Simulation summary

According to revPBE, cubic gold (Au) [Im-3m, cubic] has a volume of 19 Å³ per atom. As measured, Au (Fm-3m) has a volume of 16.96 Å³/atom (diffraction). According to r2SCAN+D3(BJ), demicheleite-(I) (BiSI) [Pnma] has a volume of 31 Å³ per atom. Experimentally, it has a volume of 29.62 Å³/atom (diffraction). According to Stillinger-Weber (force field), trigonal Hg<sub>6</sub>SeS<sub>2</sub>Te<sub>3</sub> [P31m, trigonal] has a volume of 30 Å³ per atom. According to GGA-PBE, trigonal Mg<sub>2</sub>ZnO<sub>3</sub> [P-3m1, trigonal] (-3.6% uniaxial strain along [0001]) has a volume of 10 Å³ per atom. According to LDA, 24R-SiC [R3m] (at 1.5 GPa) has a volume of 10 Å³ per atom. In experiments on SiC (24-layer polytype, R3m) at ambient pressure, the volume is 10.37 Å³/atom (diffraction). At the PET-OMat-S (machine-learned potential) level, orthorhombic Pb<sub>2</sub>TiVS<sub>6</sub> [Pmm2, orthorhombic] (-0.8% biaxial strain in the (001) plane) (remark: doubtful: it relaxed to a cell whose proportions differ from the given one's by over 8%) shows a volume of 24 Å³ per atom. According to LAK, rock-salt YTe [Fm-3m] has a volume of 30 Å³ per atom. Experiment gives it a volume of 28.57 Å³/atom (diffraction). According to r²SCAN, SnSi7C8 [P3m1] (+1.6% biaxial strain in the (0001) plane) has a volume of 11 Å³ per atom. At the GFN1-xTB (tight binding) level, monoclinic ZrTi<sub>5</sub>N<sub>6</sub> [C2/m, monoclinic] (-3% biaxial strain in the (001) plane) shows a volume of 9 Å³ per atom. According to rigid-ion Morse (force field), rhombohedral MgZnSiGeO<sub>6</sub> [R3, rhombohedral] (+1% uniaxial strain along [0001]) has a volume of 10 Å³ per atom. At the GGA-PBE level, HfTi3S8 [P-4m2] shows a volume of 19 Å³ per atom. According to PET-OMAD-S (machine-learned potential), CdZn4Se5 [I-4m2] (-1% biaxial strain in the (100) plane) has a volume of 23 Å³ per atom.